Calculated properties

Mg7La (P4/mmm), neutral Mg(i) center, +2% biaxial strain in the (001) plane, 64-atom supercell
functional: DFT-PBE
electronic density of states near the Fermi level (within about 0.4 eV): 0.520 states/eV per atom

ordered AlP0.2As0.6Sb0.2 (Imm2)
functional: PET-MAD-S 1.6+D3(BJ) (machine-learned potential)
min. optical phonon freq. at Γ (imag. as negative): 63.00 cm-1

ordered Na0.5Li0.5I3O8 (P-4), neutral V(O) center (site 4 of 4), supercell of 24 atoms
functional: DFT-PBE
mean outward relaxation of the nearest neighbours around the defect: 0.173 Å
maximum host-atom displacement: 0.792 Å

In2GaN3 (P3m1)
functional: DFT-r2SCAN
calculated maximum bandgap in the neighbourhood of the Fermi energy: 0.305 eV
calculated energy separation between the highest filled and lowest empty states: 0.305 eV

TiNbGa2 (Pmmm), (110) face, t_film = 6.8 Å
functional: DFT (LDA)
average distance from each atom to its closest neighbor: 2.706 Å
extent of the slab's atomic coordinates along the surface normal: 4.883 Å
minimum atomic pair distance r_min: 2.643 Å

B2 RuAl (Pm-3m)
functional: DFT-r2SCAN
mean atomic volume: 13.3 Å3/atom
lab value: volume = 13.39 Å³/atom (diffraction)

indium nitride (InN) (F-43m), (110) face, t_film = 8.9 Å
functional: PBE+rVV10L
E_vac − E_VBM: 5.18 eV

Ga2AlN3 (Imm2), neutral Ga(Al) center, 30-atom cell, μi = μi(pure element)
functional: DFT-PBEsol
defect formation enthalpy ΔHf: 1.76 eV

AlVC2 (R3m)
functional: DFT-PBEsol
c13: 107.4 GPa
c33: 279.1 GPa
c44: 52.61 GPa
νH: 0.337
longitudinal wave speed cL in a polycrystal: 8.448 km/s
polycrystalline transverse sound velocity: 4.193 km/s

CdCrSe2 (R3m)
functional: PET-OMat-S (machine-learned potential)
mean atomic volume: 27.0 Å3/atom

fcc copper, (311) face, t_film = 10.7 Å
functional: DFT (LDA)
calculated VBM–CBM gap: 0.00 eV
lab value: bulk Cu (Fm-3m): band gap = 0 eV (a metal, no gap)

CaTiO2Te (P3m1), (11-20) face, t_film = 3.7 Å
functional: DFT-PBEsol
E_vac − E_VBM: 4.77 eV

WTaTe4 (P-6m2), neutral O(i) center, supercell of 24 atoms
functional: r2SCAN+rVV10
electronic density of states near the Fermi level (within about 0.4 eV): 0.393 states/eV per atom

WGeSi, slab model of the (110) surface, thickness: approx. 9 Å
functional: rSCAN
work function: 4.47 eV

Mo3CoB3 (Cmcm), Pd(Co) center, 1 of 6 replaced
functional: DFT (LDA)
remark: doubtful: it includes the strain energy of another functional's geometry
substitution energy E_sub: 1.46 eV

GaAl3N4 (Pmn21)
functional: DFT-PBEsol
unit-cell edge length a: 3.130 Å
b: 10.84 Å
unit-cell edge length c: 5.040 Å

InS, sheet
functional: DFT-PBE
E_vac − E_VBM: 6.36 eV

BiSbS2I2 (Pmn21)
functional: PBE+D4
electron band mass: 0.33 mₑ

L10 PdNi
functional: EAM (force field)
remark: without LO-TO splitting
top zone-centre optical mode: 254 cm-1

aluminum arsenide (AlAs), slab model of the (10-10) surface, roughly 14 Å in thickness, outermost As sites occupied by P
functional: PBEsol+D3
E_vac − E_VBM: 5.50 eV

ScAlN2 (R-3m), (11-20) surface, 4.5 Å film
functional: DFT (LDA)
E_vac − E_VBM: 3.88 eV

aluminum niobate (AlNbO4) (Cmmm), (010) face, t_film = 12.9 Å
functional: DFT (LDA)
E_surf: 0.64 J/m2

AgSb2AlTe5 (P3m1), Zn(Al) center, 1 of 4 replaced
functional: DFT (LDA)
electronic density of states near the Fermi level (within about 0.4 eV): 0.276 states/eV per atom

In4Si3GeO14 (R-3m)
functional: DFT-PBE
K0: 211 GPa